First-principles data

Calculations on Ag2CuSbTe4 (#121) (uniaxially strained by -1% along [100]) with PET-OMAD-S (machine-learned potential) (remark: without LO-TO splitting) yield a highest zone-center phonon of 178 cm⁻¹. With DFT-PBEsol, we obtain for TiSiC2 (#115) (uniaxially strained by -2% along [001]) (remark: without LO-TO splitting) a highest zone-center phonon of 806 cm⁻¹. Calculations on Rh2PdAuNi4Ge4 (#107) (+1.6% equibiaxial strain in (001)) with DFT-r2SCAN (remark: without LO-TO splitting) yield a highest zone-center phonon of 300 cm⁻¹. With DFT-r2SCAN, we obtain for KBiSSe (R3m) (remark: without LO-TO splitting) a highest zone-center phonon of 226 cm⁻¹. Calculations on TiCu3 (#221) (in the TiPd3 lattice) with DFT-PBEsol (remark: without LO-TO splitting) yield a highest zone-center phonon of 184 cm⁻¹. Calculations on Li3ScAs2 (P-3m1) with PET-MAD-S 1.6 (machine-learned potential) (remark: without LO-TO splitting) yield a highest zone-center phonon of 472 cm⁻¹. Calculations on ordered In0.625Al0.375As (#8) with DFT-PBEsol (remark: without LO-TO splitting) yield a highest zone-center phonon of 349 cm⁻¹. Calculations on InGa2BSb3P (Cm) with DFT-r2SCAN (remark: without LO-TO splitting) yield a highest zone-center phonon of 563 cm⁻¹. Calculations on ZrPtGe (#11) with PET-OMat-S (machine-learned potential) (remark: without LO-TO splitting) yield a highest zone-center phonon of 256 cm⁻¹. Calculations on NbPd4 (#87) with DFT-r2SCAN (remark: without LO-TO splitting) yield a highest zone-center phonon of 198 cm⁻¹. Calculations on AgI (#67) with HSE06+D3(BJ) (remark: without LO-TO splitting) yield a highest zone-center phonon of 215 cm⁻¹. In experiments on AgI (P63mc), the highest zone-centre phonon is 112 cm⁻¹ (nanostructure, Raman scattering). Calculations on Sr2ZrTiO6 (#12) (+0.8% equibiaxial strain in (001)) with DFT-PBEsol (remark: without LO-TO splitting) yield a highest zone-center phonon of 796 cm⁻¹. Calculations on Mg2Si (#225) (under 1.5 GPa pressure) with DFT (LDA) (remark: without LO-TO splitting) yield a highest zone-center phonon of 301 cm⁻¹. As measured, Mg2Si (Fm-3m) at ambient pressure has a highest zone-centre phonon of 267 cm⁻¹ (at 300 K). With rVV10, we obtain for SOCl2 (#11) (under 4 GPa pressure) (remark: without LO-TO splitting) a highest zone-center phonon of 1179 cm⁻¹. With DFT-PBEsol, we obtain for NaHf2N3 (P-3m1) (+0.5% biaxial strain in the (0001) plane) (remark: without LO-TO splitting) a highest zone-center phonon of 629 cm⁻¹. With DFT-r2SCAN, we obtain for Ba2HgO2Br2 (C2/m) (remark: without LO-TO splitting) a highest zone-center phonon of 582 cm⁻¹. Calculations on In4NPSbAs (#82) with PET-OMat-S (machine-learned potential) (remark: without LO-TO splitting) yield a highest zone-center phonon of 448 cm⁻¹. With DFT-HSE06, we obtain for Ta7Mo (#65) (remark: without LO-TO splitting) a highest zone-center phonon of 201 cm⁻¹. With DFT-r2SCAN, we obtain for Ti3Mn (#71) (under 4.5 GPa pressure) (remark: without LO-TO splitting) a highest zone-center phonon of 295 cm⁻¹. Calculations on Ag4CuAl5 (P4/mmm) with DFT-PBEsol (remark: without LO-TO splitting) yield a highest zone-center phonon of 253 cm⁻¹. Calculations on GaAlSe2 (P-6m2) with vdW-DF2 (remark: without LO-TO splitting) yield a highest zone-center phonon of 425 cm⁻¹. With PET-MAD-S 1.6 (machine-learned potential), we obtain for MgAu2ZnIn (#156) (remark: without LO-TO splitting) a highest zone-center phonon of 264 cm⁻¹. With MACE-MPA-0 (machine-learned potential), we obtain for CaAg2 (#74) (+3% equibiaxial strain in (010)) (remark: without LO-TO splitting) a highest zone-center phonon of 174 cm⁻¹. With DFT-PBEsol, we obtain for orthorhombic FeS2 (+1.5% equibiaxial strain in (001)) (remark: without LO-TO splitting) a highest zone-center phonon of 462 cm⁻¹. In experiments on unstrained FeS2 (Pnnm), the highest zone-centre phonon is 455 cm⁻¹ (Raman scattering). With r²SCAN+D3(BJ), we obtain for MgAl2S4 (R-3m) (remark: without LO-TO splitting) a highest zone-center phonon of 601 cm⁻¹. With DFT-r2SCAN, we obtain for Pb3Sn3S4Se2 (#156) (uniaxially strained by -1% along [0001]) (remark: without LO-TO splitting) a highest zone-center phonon of 234 cm⁻¹. Calculations on BaAg2SiTe4 (#23) with DFT (LDA) (remark: without LO-TO splitting) yield a highest zone-center phonon of 351 cm⁻¹. Calculations on ordered Sr0.5Ca0.5Te (#123) with DFT-PBEsol (remark: without LO-TO splitting) yield a highest zone-center phonon of 147 cm⁻¹. With DFT-HSE06, we obtain for CdSnP2 chalcopyrite (remark: without LO-TO splitting) a highest zone-center phonon of 353 cm⁻¹. Calculations on ordered HgS0.8Se0.2 (#139) with PET-OMAD-S (machine-learned potential) (remark: without LO-TO splitting) yield a highest zone-center phonon of 252 cm⁻¹. Calculations on Sc2MnNi2Sn (#164) with DFT-r2SCAN (remark: without LO-TO splitting) yield a highest zone-center phonon of 270 cm⁻¹. With DFT-r2SCAN, we obtain for K2RuO2F (#164) (remark: without LO-TO splitting) a highest zone-center phonon of 449 cm⁻¹.